Calculated properties

Q: What does sX-LDA give for C<sub>4</sub>H<sub>8</sub>N<sub>2</sub>OS (P2<sub>1</sub>/c, No. 14)?
A: The volume is 9.0 Å³ per atom.
Experimentally, it has a volume of 10.29 Å³/atom (298 K, diffraction).

Task: estimate the DFT-LDA result for SbNi<sub>2</sub>GaO<sub>6</sub> (R3, No. 146).
Answer: volume 10.0 Å³ per atom

Task: estimate the GGA-PBEsol result for Hf2C (P-3m1).
Answer: volume 16.1 Å³ per atom

Task: estimate the EAM (force field) result for Al<sub>6</sub>Co<sub>5</sub>Pt (Cmmm, No. 65) (under an applied pressure of 8 GPa).
Answer: volume 12.6 Å³ per atom

Task: estimate the HSE06+D3(BJ) result for TaSe<sub>5</sub> (Cmcm, No. 63) (-0.5% (100) biaxial strain).
Answer: volume 22.8 Å³ per atom

Q: What does r²SCAN+D4 give for Cs2HgSe2 (C2/m)?
A: The volume is 42.6 Å³ per atom.
As measured, Cs2HgSe2 (Pbam) has a volume of 39.83 Å³/atom (100 K, diffraction).

Q: What does GGA-PBEsol give for Ca3V2O6 (R-3c) (remark: doubtful)?
A: The volume is 11.4 Å³ per atom.

Task: estimate the PET-OMat-S (machine-learned potential) result for CdAg<sub>2</sub>SiSe<sub>2</sub>Te<sub>2</sub> (Cm, No. 8).
Answer: volume 29.3 Å³ per atom

Q: What does GGA-PBEsol give for Ga<sub>2</sub>In (I4/mmm, No. 139)?
A: The volume is 20.5 Å³ per atom.

Task: estimate the HSE result for ZnCu<sub>2</sub>SiS<sub>4</sub> (Pc, No. 7) (-0.5% uniaxial strain parallel to [100]).
Answer: volume 18.3 Å³ per atom
As measured, unstrained ZnCu2SiS4 (Pmn21) has a volume of 18.26 Å³/atom (296 K, diffraction).

Q: What does PET-OMat-S (machine-learned potential) give for CoY<sub>3</sub>O (P4/mbm, No. 127)?
A: The volume is 20.8 Å³ per atom.

Task: estimate the DFT-LDA result for MgCuGaTe3 (Cm).
Answer: volume 27.9 Å³ per atom